| crystal | space group | case | theory | remark | result | experiment |
|---|---|---|---|---|---|---|
| PbPd7 | Fm-3m, no. 225 | at a pressure of 6 GPa | r2SCAN+SOC | - | computed band gap 0.0 eV | - |
| C14H10N4Se4 | P-1, no. 2 | - | r2SCAN+D3(BJ) | - | formation energy 0.1 eV/atom | - |
| InNiTlF6 | P312, no. 149 | - | TPSS | - | computed band gap 2.3 eV | - |
| SnGe4Se5 | C2/m, no. 12 | -0.5% [100] uniaxial strain | r2SCAN meta-GGA | - | lattice constant a 13.32 Å; lattice constant b 4.034 Å; lattice constant c 9.900 Å; density 5.761 g/cm³; mean distance to the nearest neighbour 2.762 Å; shortest distance from Se to its first shell of neighbours 2.712 Å | - |
| NaBa2O6At | Fm-3m | -2.4% uniaxial strain along [001] | TASK | - | computed band gap 2.3 eV | - |
| GaScB2O6 | R-3, no. 148 | - | r2SCAN meta-GGA | - | elastic Debye temperature 776.9 K | - |
| Mg5Sr | P6/mmm, no. 191 | - | PBEsol+SOC | - | computed band gap 0.0 eV | - |
| Mg2Ti2Ir2InAl | P-4m2 | +0.5% biaxial strain in the (001) plane | evGW0@r2SCAN | - | onset of strong absorption (10 per μm) 1.746 eV; reflectance at 589 nm 55.71 %; refractive index at 589 nm 6.202; extinction coefficient at 589 nm 2.035; refractive index at 193 nm 1.498; extinction coefficient at 193 nm 2.468 | - |
| NaEuAg2Cu2Ge4 | C222 | - | r2SCAN meta-GGA | - | magnetic moment 0.7 μB/atom | - |
| Ni5Cu | P-6m2 | +1.5% biaxial strain in the (0001) plane, other dimensions held | DFT-LDA | - | magnetic moment 0.5 μB/atom | - |
| Ir4Mn | C2/m | - | rMS-RPBEl | - | density of states within about 0.4 eV of the Fermi level 0.835 states/eV per atom; largest spin moment on one atom 3.060 μB | - |
| Fe4SiGe3 | Cm | no spin | r2SCAN meta-GGA | - | density of states within about 0.4 eV of the Fermi level 1.091 states/eV per atom | - |
| In4AgNi2 | R-3m, no. 166 | - | AM05 | - | computed band gap 0.0 eV | - |
| TiW3C2Ge2 | P3m1, no. 156 | - | HSE06 hybrid DFT | without LO-TO splitting | highest zone-center phonon 677 cm-1 | - |
| ZnNi6Mn | P4/mmm, no. 123 | - | DFT (PBEsol) | - | computed band gap 0.0 eV | - |
| AgCoTi4 | P4/mmm, no. 123 | - | MACE-MPA-0 (machine-learned potential) | without LO-TO splitting | highest zone-center phonon 298 cm-1 | - |
| C3H6N6O5 | P21/c, no. 14 | at a pressure of 6 GPa | optB88-vdW | - | hole mass (harmonic mean over directions) 5.634 m_e | - |
| ZnNiY2 | P4/mmm, no. 123 | - | r2SCAN+rVV10 | - | density of states within about 0.2 eV of the Fermi level 0.578 states/eV per atom; mean Fermi velocity 4.590 10⁵ m/s | - |
| GaFe6Si | R-3m, no. 166 | - | PET-OMat-S (machine-learned potential) | - | formation energy -0.2 eV/atom | - |
| Sc2CoGa | P4/mmm | - | MS-B86bl | - | formation energy -0.6 eV/atom | - |
| Al4AuNi2 | R-3m, no. 166 | - | DFT (PBEsol) | - | bulk modulus 120 GPa | - |
| GaRuMn2 | P4/mmm, no. 123 | at a pressure of 8 GPa | PBEsol+SOC | - | density of states within about 0.4 eV of the Fermi level 0.727 states/eV per atom; largest spin moment on one atom 2.918 μB; largest orbital moment on one atom, in size 0.021 μB | - |
| SnMgS2 | Pmmm, no. 47 | - | DFT (PBEsol) | - | density of states within about 0.4 eV of the Fermi level 0.070 states/eV per atom | - |
| Au2AgCuBa4O8 | I4/mmm, no. 139 | - | DFT (PBEsol) | - | volume 17 Å³/atom | - |
| lithium thioantimonite | R-3, no. 148 | under biaxial strain of +2% in the (0001) plane | r2SCAN meta-GGA | - | computed band gap 2.4 eV | - |
| SnSbF5 | P1, no. 1 | with the lattice vectors of GeSbF5 | HSE06 hybrid DFT | - | computed band gap 5.1 eV | - |
| Pt6Sc2B | Fm-3m, no. 225 | - | WC | doubtful: it includes the strain energy of another functional's geometry | formation energy -1.0 eV/atom | - |
| TlSeS | P21/c | at 3 GPa | HSE06+D3(BJ) | - | computed smallest direct gap 1.324 eV | - |
| C9H7N5 | P-1, no. 2 | at a pressure of 3 GPa | r2SCAN+D3(BJ)-ATM | - | electron effective mass 2.48 m_e | - |
| CsRb3Cd4O2Te4 | P1 | - | SevenNet-l3i5 (machine-learned potential) | - | volume 33 Å³/atom | - |
| Zr6CN4O | C2, no. 5 | +3% biaxial (001) strain at constant perpendicular cell length | r2SCAN meta-GGA | - | computed band gap 0.0 eV | - |
| beta-acetonitrile (C2H3N) | Cmc21 | at 2 GPa | rVV10 | - | volume 8 Å³/atom | C2H3N (Cmc21) at ambient pressure: volume = 10.74 Å³/atom (206 K, diffraction) |